First-principles data

At the HSEsol level, a two-dimensional crystal of titanium trifluoride (TiF3) shows a max. atomic spin moment ms of 0.930 μ_B. At the DFT-PBE level, Zr10NiSnSb4 [No. 97] shows a max. atomic spin moment ms of 0.000 μ_B. According to r²SCAN+rVV10, GeCr2SiTe6 [No. 146] has a max. atomic spin moment ms of 3.197 μ_B. According to AM05, CoNiO2 [No. 10] has a max. atomic spin moment ms of 2.365 μ_B. According to DFT-PBEsol, NaMnSb [P4/nmm] has a max. atomic spin moment ms of 3.596 μ_B. In experiments on it, the ordered moment is 4.08 μB (for Mn, at 24 K, by neutron diffraction). According to DFT-PBEsol, CeLaZn4 [No. 44] (+1.5% biaxial strain in the (001) plane, other dimensions held) has a max. atomic spin moment ms of 0.433 μ_B, an E_strained − E_unstrained of 4.414 meV/atom and an avg. in-plane stress (+ = tension) of 2.119 GPa. At the DFT-PBEsol level, KLiMn3O6 [No. 5] (at 4 GPa) shows a max. atomic spin moment ms of 3.404 μ_B. At the DFT-PBE level, TiFeO3 [No. 160] shows a max. atomic spin moment ms of 3.433 μ_B and a hole effective mass mh* harmonically averaged over directions of 1.060 m_0. Experiment gives TiFeO3 (R-3) an ordered moment of 4 μB (for Fe, approximate, neutron diffraction). According to DFT-PBE, CaNiO2 [R-3m] has a max. atomic spin moment ms of 1.556 μ_B and a hole effective mass mh* harmonically averaged over directions of 0.999 m_0. According to PBE+U, KEu2GaP2 [No. 72] has a max. atomic spin moment ms of 6.720 μ_B. According to PBE+rVV10L+U, ilmenite-type MnNiO3 (+1.6% biaxial strain in the (0001) plane, other dimensions held) has a max. atomic spin moment ms of 3.047 μ_B. In experiments on unstrained MnNiO3 (R-3), the ordered moment is 2.2 μB (for Mn, neutron diffraction). According to PBEsol+U, cesium nickel chloride (CsNiCl3) [No. 194] (+2.4% uniaxial strain along [0001]) has a max. atomic spin moment ms of 1.703 μ_B, an E_strained − E_unstrained of 2.193 meV/atom and a σ_uniaxial (tensile > 0) of 1.317 GPa. Experiment gives unstrained CsNiCl3 (hexagonal, P63/mmc) an ordered moment of 1 μB (for Ni, 1.6 K). At the PBE+U level, Na2Fe2Nb4O13 [No. 12] shows a max. atomic spin moment ms of 3.730 μ_B. At the DFT (LDA) level, MnV2O6 [C2/m] shows a max. atomic spin moment ms of 3.903 μ_B. At the PBE+U level, Ca2YMn3O7 [No. 47] shows a max. atomic spin moment ms of 4.210 μ_B. According to DFT-PBE, Fe2Al5Si5 [No. 63] has a max. atomic spin moment ms of 0.000 μ_B. At the DFT-PBEsol level, wolframite-type nickel tungstate (-0.75% uniaxial strain along [001]) shows a max. atomic spin moment ms of 1.541 μ_B, an E_strained − E_unstrained of 0.491 meV/atom and a σ_uniaxial (tensile > 0) of -1.803 GPa. In experiments on unstrained NiWO4 (P2/c), the ordered moment is 2.25 μB (single crystal, for Ni, single-crystal neutron diffraction). According to DFT-PBE, ZnNiO2 [C2/m] (remark: not the ground state) has a max. atomic spin moment ms of 1.554 μ_B. According to PBE+U, Gd2FeGa7 [P4mm] has a max. atomic spin moment ms of 6.940 μ_B. According to DFT-PBE, EuGa3Al [I4mm] has a max. atomic spin moment ms of 6.553 μ_B. According to PBEsol+U, BaCoSO [No. 63] has a max. atomic spin moment ms of 2.616 μ_B. Experiment gives it an ordered moment of 2.75 μB (for Co, at 3.5 K, by neutron diffraction, on a powder). According to DFT-PBE, LiFeSnO4 [No. 119] has a max. atomic spin moment ms of 3.754 μ_B. According to revTPSS, LiCr3O8 [No. 58] (spins ferromagnetic) has a max. atomic spin moment ms of 2.624 μ_B. According to DFT-PBEsol, CaRuO2S [No. 123] (remark: doubtful) has a max. atomic spin moment ms of 0.357 μ_B. According to DFT (r2SCAN), LiPtCoF6 [No. 9] has a max. atomic spin moment ms of 2.800 μ_B. According to hybrid DFT (HSE06), a two-dimensional crystal of nickel(II) oxide (NiO) (+1% biaxial strain in its plane) (remark: doubtful: the run may have ended in a false, metastable or unconverged electronic or spin state) has a max. atomic spin moment ms of 1.229 μ_B. According to DFT (r2SCAN), FeCoGeO4 [No. 62] has a max. atomic spin moment ms of 3.670 μ_B. At the PBE+U level, K3CuCrO4 [No. 63] shows a max. atomic spin moment ms of 3.570 μ_B. At the DFT (r2SCAN) level, Ag6V2O7 [P2/c] shows a max. atomic spin moment ms of 0.000 μ_B. At the hybrid DFT (HSE06) level, ReMoSSe3 [No. 156] (remark: doubtful) shows a max. atomic spin moment ms of 0.773 μ_B. At the PBE+U level, Gd3Ir4Cd8 [No. 225] shows a max. atomic spin moment ms of 6.950 μ_B. According to DFT (r2SCAN), Ba2Fe7Cd3O14 [No. 12] has a max. atomic spin moment ms of 4.080 μ_B.